* orthorhombic BaCdF4 (space group Cmc21): HSE06+BSE binding energy of the lowest direct exciton 1.146 eV, energy of the lowest bright exciton 4.955 eV, refractive index at 589 nm with excitons 1.607
* LN-type ZnTiO3, -4.5% uniaxial strain along [0001], other dimensions held: HSE06+BSE binding energy of the lowest direct exciton 0.439 eV, energy of the lowest bright exciton 4.268 eV, refractive index at 589 nm with excitons 2.474
* BN (space group Fmm2), at 1 GPa: G0W0+BSE binding energy of the lowest direct exciton 0.709 eV, energy of the lowest bright exciton 5.861 eV, refractive index at 589 nm with excitons 2.114; vs observed: BN (F-43m) at ambient pressure: refractive index = 2.1 (300 K, infrared); BN (hBN, P63/mmc) at ambient pressure: exciton binding energy = 149 meV (single crystal, optical absorption and cathodoluminescence)
* monoclinic CaGeCl4 (space group C2/m): HSE06+BSE binding energy of the lowest direct exciton 0.791 eV, refractive index at 589 nm with excitons 2.181
* rhombohedral BSe (space group R-3m): G0W0+BSE binding energy of the lowest direct exciton 0.255 eV, energy of the lowest bright exciton 4.013 eV, refractive index at 589 nm with excitons 2.749
* tetragonal Li7O2Cl3 (space group I4/mmm): HSE06+BSE binding energy of the lowest direct exciton 0.808 eV, energy of the lowest bright exciton 6.066 eV, refractive index at 589 nm with excitons 1.850
* rhombohedral CsBaSrO6I (space group R3): HSE06+BSE binding energy of the lowest direct exciton 1.496 eV, refractive index at 589 nm with excitons 1.873
* monoclinic RaS2 (space group C2/c): HSE06+BSE binding energy of the lowest direct exciton 0.710 eV
* cubic GeC2N4 (space group Pn-3m), on the lattice of SiC2N4: HSE06+BSE binding energy of the lowest direct exciton 1.876 eV, energy of the lowest bright exciton 4.281 eV, refractive index at 589 nm with excitons 1.674
* rhombohedral Ba2BN2H (space group R-3m): HSE06+BSE binding energy of the lowest direct exciton 0.852 eV, energy of the lowest bright exciton 3.230 eV, refractive index at 589 nm with excitons 2.136
* orthorhombic SeO2 (space group P212121): HSE06+BSE binding energy of the lowest direct exciton 1.008 eV, energy of the lowest bright exciton 3.839 eV, refractive index at 589 nm with excitons 2.226; vs observed: SeO2 (P42/mbc): refractive index = 1.76 (at 589 nm)
* orthorhombic BrCl (space group Cmcm), +1% biaxial strain in the (100) plane: HSE06+BSE binding energy of the lowest direct exciton 1.638 eV, energy of the lowest bright exciton 2.609 eV